Computed values

According to r²SCAN, Y2Pt6Cu11 [#166] has a volume per atom of 15 Å³ per atom.

At the r²SCAN level, Sc3BN [#63] shows a net spin moment of 0.1 μB/atom.

According to PBE, WS2 [P31m] has a volume per atom of 21 Å³ per atom. Experiment gives WS2 (R3m) a volume of 17.74 Å³/atom (diffraction).

According to r²SCAN+U, CsFeGeO4 [#9] has a calculated density of 4.22 g/cc and an energy above the lowest-energy combination of other phases of 18 meV atom⁻¹.

At the r²SCAN level, LiCaAl4 [F-43m] shows a volume per atom of 20 Å³ per atom.

At the r²SCAN+rVV10 level, FeAl2Cl8 [C2/m] shows a theoretical band gap Eg of 1.2 eV.

At the HSEsol level, MgGa2Te4 [I-4] shows a net spin moment of 0.0 μB/atom.

According to r²SCAN, Sr2CuFeN2 [#136] has a maximum on-site magnetic moment of 2.40 μB, a saturation magnetization of 0.00 T and a FM stabilisation energy against the most favourable competing order of -20 meV per magnetic atom.

According to PBE, La2Pt2In [#127] has a formation energy per atom of -1.1 eV atom⁻¹.

At the r²SCAN+U level, CrCmO3 [R-3c] shows a calculated density of 10.13 g/cc and an energy above the lowest-energy combination of other phases of 19 meV atom⁻¹.

According to r²SCAN, SrEuNb2O6 [#225] has a modulus of rigidity (G) of 85 GPa and an E of 222 GPa.

At the r²SCAN+U level, Li4Fe3AlO8 [#166] shows a theoretical direct gap Eg^dir of 1.97 eV.

At the PBE level, proustite Ag3AsS3 shows a calculated density of 5.14 g/cc, an energy above the lowest-energy combination of other phases of -5 meV atom⁻¹ and a cohesive energy of 2.93 eV atom⁻¹. Measurements on it find a density of 5.49 g/cm³ (trigonal).

At the r²SCAN level, LuSF [#129] shows a formation energy per atom of -3.2 eV atom⁻¹.

According to r²SCAN, TaW4C4N [Amm2] has a volume per atom of 10 Å³ per atom.

At the r²SCAN level, Ca2CoTcO5 [#62] shows a formation energy per atom of -2.3 eV atom⁻¹.

According to PBE, LiUIr2 [#225] has a maximum on-site magnetic moment of 1.09 μB, a saturation magnetization of 0.19 T, an unsigned degree of spin polarisation at EF of 55 % and a FM stabilisation energy against the most favourable competing order of 9 meV per magnetic atom.

According to r²SCAN, KCuSe [#160] has a volume per atom of 26 Å³ per atom. Measurements on KCuSe (P63/mmc) find a volume of 24.06 Å³/atom (diffraction).

At the r²SCAN level, LiNiGa2 [#225] shows a formation energy per atom of -0.4 eV atom⁻¹.

At the r²SCAN level, LaCr2Si2C [#123] shows a formation energy per atom of -0.4 eV atom⁻¹.

According to r²SCAN+rVV10, TaNbO4Cl2 [P21/m] has a K0 of 60 GPa.

According to r²SCAN linear response, mean field, BaFe2PdO5 [#51] (transition: Néel) has a linear-response MFA antiferromagnetic transition temperature T_N of 1271 K.

At the rev-vdW-DF2 level, CsAs4O6F [#6] shows a theoretical band gap Eg of 2.6 eV.

At the PBE level, K2TlBi [Fm-3m] shows a net spin moment of 0.0 μB/atom.